First-principles data

We ran r2SCAN meta-GGA on chalcopyrite zinc germanium nitride (no spin) and found that its cell volume per atom is 11 A^3/atom. When ZnGeN2 (Pna21) is measured, the volume is 11.40 Å³/atom (diffraction). We ran r2SCAN meta-GGA on TaTi<sub>2</sub>N<sub>2</sub> [I4/mmm, #139] and found that its cell volume per atom is 11 A^3/atom. We ran r2SCAN+U+rVV10 on Fe2TeI3 [Cm] and found that its formation enthalpy is -0.2 eV/atom. When Ga<sub>4</sub>Ir<sub>3</sub>Fe<sub>6</sub>Mn<sub>3</sub> [Cm, #8] is calculated with r2SCAN meta-GGA, the shear modulus is 67 GPa and the elastic modulus (E) is 177 GPa. We ran r2SCAN meta-GGA on Ga<sub>3</sub>MoZr [P6<sub>3</sub>/mmc, #194] and found that its cell volume per atom is 18 A^3/atom. We ran derived from diffusion Monte Carlo on cohesion (with LDA's fixed nodes) and from the RPA on formation and cohesion (on r2SCAN's orbitals) on B<sub>6</sub>Sb [R-3m, #166] and found that its RPA underestimation of the cohesive energy is 0.34 eV/atom. We ran r2SCAN+rVV10 on ordered MgTe<sub>0.75</sub>S<sub>0.25</sub> [Pmm2, #25] and found that its formation enthalpy is -1.2 eV/atom. We ran r2SCAN+DMFT at 600 K with a fixed double counting on KSr5Ti4V2N12 [P4mm] (double counting: fixed, bands: r2scan, kelvin: 600) and found that its magnetic-ion contribution to the states at the poorer edge of the DMFT gap (0 if there is no gap or a wide band sets it) is 0.00 %. We ran r2SCAN+rVV10 on Cu<sub>8</sub>Y<sub>7</sub>LuGe<sub>8</sub> [P3m1, #156] (no spin) and found that its theoretical density is 7.00 g/cm^3, its cohesion energy is 4.96 eV/atom and its DOS at the Fermi level is 0.20 per eV per atom. We ran r2SCAN+rVV10 on AgAsSe<sub>3</sub> [P2<sub>1</sub>, #4] and found that its theoretical density is 5.54 g/cm^3, its energy relative to competing phases is 51 meV/atom and its cohesion energy is 2.93 eV/atom. When Ga2TeSe2 [I41md] is calculated with r2SCAN+rVV10, the shear modulus is 20 GPa and the elastic modulus (E) is 48 GPa. When Mg<sub>3</sub>Rb<sub>2</sub>GeP<sub>4</sub> [C222, #21] is calculated with r2SCAN+rVV10, the compression modulus is 30 GPa. When FeHfSi<sub>3</sub> [Pba2, #32] is calculated with r2SCAN meta-GGA, the theoretical density is 7.37 g/cm^3, the energy relative to competing phases is 95 meV/atom, the cohesion energy is 5.42 eV/atom and the DOS at the Fermi level is 0.26 per eV per atom. We ran r2SCAN+U on Fe<sub>10</sub>Ni<sub>7</sub>O<sub>24</sub> [C2/m, #12] and found that its largest local moment is 3.86 μB, its magnetization is 0.00 T, its magnitude of the spin polarization at the Fermi level is 100 % and its energy advantage of parallel spin alignment over the best alternative arrangement is -165 meV per magnetic atom. We ran r2SCAN+rVV10 on ZnBiLaO<sub>4</sub> [P2<sub>1</sub>/c, #14] and found that its cell volume per atom is 15 A^3/atom. We ran r2SCAN meta-GGA on Np2Pt2Bi [P4/mbm] and found that its net spin moment is 0.0 Bohr magnetons per atom. We ran r2SCAN meta-GGA on Co<sub>3</sub>Mn<sub>2</sub>VB<sub>3</sub> [Pmma, #51] and found that its formation enthalpy is -0.4 eV/atom. When a V<sub>3</sub>LiTe<sub>4</sub>(11-20) slab [P6<sub>3</sub>/mmc, #194] is calculated with r2SCAN+rVV10, the γ<sub>surf</sub> is 0.7 J m⁻². We ran r2SCAN meta-GGA on Ti<sub>4</sub>GeN<sub>2</sub> [Cmcm, #63] and found that its theoretical density is 5.63 g/cm^3, its energy relative to competing phases is 46 meV/atom, its cohesion energy is 6.01 eV/atom and its DOS at the Fermi level is 0.46 per eV per atom. We ran r2SCAN meta-GGA on GaLa<sub>2</sub>Si [P2<sub>1</sub>/m, #11] and found that its formation enthalpy is -0.8 eV/atom. When Mn2InTiTe5 [P1] is calculated with r2SCAN+rVV10, the cell volume per atom is 31 A^3/atom. When Bi<sub>2</sub>SnAgRb [Pmc2<sub>1</sub>, #26] is calculated with r2SCAN meta-GGA, the theoretical density is 7.07 g/cm^3, the energy relative to competing phases is 99 meV/atom, the cohesion energy is 2.40 eV/atom and the DOS at the Fermi level is 0.28 per eV per atom. We ran r2SCAN+rVV10 on Ni<sub>3</sub>WP<sub>5</sub> [Pmn2<sub>1</sub>, #31] and found that its formation enthalpy is -0.4 eV/atom. When NiBe2 [P-3m1] is calculated with r2SCAN meta-GGA, the compression modulus is 174 GPa. When a MnScSi(21-30) slab [P-62m, #189] is calculated with r2SCAN meta-GGA, the γ<sub>surf</sub> is 1.8 J m⁻². We ran r2SCAN meta-GGA on Sn7Ge3 [I4/mmm] and found that its formation enthalpy is 0.2 eV/atom. When rhombohedral LiY₂ZrON₃ [R3m, no. 160] is calculated with HSE06 hybrid DFT, the calculated E<sub>gap</sub> is 2.4 eV. When V<sub>11</sub>MnN<sub>6</sub>H<sub>2</sub> [Pm, #6] is calculated with r2SCAN meta-GGA, the net spin moment is 0.2 Bohr magnetons per atom. When TiNi3Sb4 [P3m1] is calculated with r2SCAN+rVV10, the formation enthalpy is -0.3 eV/atom. We ran r2SCAN meta-GGA on Al<sub>2</sub>Ge<sub>3</sub>N<sub>4</sub> [P1, #1] and found that its theoretical density is 4.56 g/cm^3, its energy relative to competing phases is 75 meV/atom and its cohesion energy is 4.93 eV/atom. We ran r2SCAN+rVV10 on Ag<sub>4</sub>K<sub>2</sub>Te<sub>3</sub> [C2/m, #12] and found that its net spin moment is 0.0 Bohr magnetons per atom. When GaInNi<sub>2</sub>O<sub>5</sub> [P2, #3] is calculated with r2SCAN+U, the largest local moment is 1.70 μB, the magnetization is 0.12 T and the energy advantage of parallel spin alignment over the best alternative arrangement is -50 meV per magnetic atom.